{"formula": "U2O4BrCl", "case": "sheet", "xc": "optB86b-vdW+U+SOC", "largest on-site spin moment [Bohr magnetons]": 0.832, "highest atom-resolved orbital moment m_L in absolute value [Bohr magnetons]": 1.739}
{"formula": "wolframite-type nickel tungstate (010) surface", "case": "16.9 Å thick", "xc": "DFT (PBEsol)", "remark": "not the ground state", "largest on-site spin moment [Bohr magnetons]": 1.537}
{"formula": "Rh₄CoGa₅ (110) surface", "sg": "#123", "case": "6.3 Å thick", "xc": "DFT (PBEsol)", "remark": "doubtful", "largest on-site spin moment [Bohr magnetons]": 0.294}
{"formula": "Nd₂Fe₂O₃Se₂", "sg": "#139", "xc": "HSE06 hybrid DFT", "largest on-site spin moment [Bohr magnetons]": 3.284}
{"formula": "triuranium octoxide (10-10) surface", "sg": "#189", "case": "5.9 Å thick", "xc": "DFT (PBEsol)", "largest on-site spin moment [Bohr magnetons]": 0.967}
{"formula": "Ba2FeNbO6", "sg": "Fm-3m", "xc": "DFT (PBEsol)", "remark": "not the ground state", "largest on-site spin moment [Bohr magnetons]": 3.909}
{"formula": "MnPd₂O₆", "sg": "#162", "xc": "SCAN", "largest on-site spin moment [Bohr magnetons]": 2.739}
{"formula": "NbMn₂S₆", "sg": "#12", "case": "two-dimensional structure, thickness 1 layer", "xc": "HSE06+D3(BJ)", "largest on-site spin moment [Bohr magnetons]": 3.450}
{"formula": "K2SrNiN6O12", "sg": "Fm-3", "xc": "DFT (PBEsol)", "largest on-site spin moment [Bohr magnetons]": 1.325}
{"formula": "AgCrP2S6", "sg": "P2/c", "case": "sheet, 2 layers", "xc": "DFT-LDA", "remark": "not the ground state", "largest on-site spin moment [Bohr magnetons]": 3.193}
{"formula": "NaCl-type neodymium phosphide", "xc": "BEEF-vdW", "largest on-site spin moment [Bohr magnetons]": 2.911, "experimental value": "ordered moment 1.8 μB (cubic, for Nd, 4.2 K)"}
{"formula": "Mg₂CrCo₃S₈", "sg": "#166", "xc": "Hartree-Fock", "remark": "not the ground state", "largest on-site spin moment [Bohr magnetons]": 3.040}
{"formula": "MnTiVSe₄", "sg": "#1", "xc": "r2SCAN meta-GGA", "largest on-site spin moment [Bohr magnetons]": 4.344}
{"formula": "GaSe", "sg": "P-6m2", "case": "B substituting for Se (site 1 of 2), 1 in 16", "xc": "optB86b-vdW", "largest on-site spin moment [Bohr magnetons]": 0.060}
{"formula": "CdCr2S4", "sg": "I41/amd", "xc": "DFT (PBEsol)", "largest on-site spin moment [Bohr magnetons]": 2.880, "experimental value": "CdCr2S4 (normal cubic spinel, Fd-3m): ordered moment 3 μB (single crystal, for Cr, 2 K, SQUID magnetometry)"}
{"formula": "neodymium oxysulfide (10-11) surface", "sg": "#164", "case": "9.0 Å thick", "xc": "DFT (PBEsol)", "largest on-site spin moment [Bohr magnetons]": 2.853}
{"formula": "FrVTe2", "sg": "C2/c", "xc": "B1WC", "largest on-site spin moment [Bohr magnetons]": 2.068}
{"formula": "Ca₂FeN₂", "sg": "#12", "xc": "HSE06 hybrid DFT", "remark": "not the ground state", "largest on-site spin moment [Bohr magnetons]": 2.484}
{"formula": "double perovskite Cs₂NaTbCl₆", "xc": "MGGAC", "largest on-site spin moment [Bohr magnetons]": 5.822}
{"formula": "Pd₁₃Au₃", "sg": "#38", "case": "Ni(Pd) (site 1 of 7), site fraction 1/26", "xc": "r2SCAN meta-GGA", "largest on-site spin moment [Bohr magnetons]": 1.196}
{"formula": "MnS2O6F2", "sg": "P-3", "xc": "rVV10", "largest on-site spin moment [Bohr magnetons]": 4.362}
{"formula": "ferrous sulfate (100) surface", "sg": "#31", "case": "8.9 Å thick", "xc": "GAM", "remark": "not the ground state", "largest on-site spin moment [Bohr magnetons]": 3.664}
{"formula": "rubidium tetrachlorochromate(II)", "sg": "#139", "case": "(100)-oriented surface, 7.4 Å thick", "xc": "HSE12s", "largest on-site spin moment [Bohr magnetons]": 3.651}
{"formula": "AgCuBiO₄", "sg": "#74", "xc": "HSEsol", "largest on-site spin moment [Bohr magnetons]": 0.722}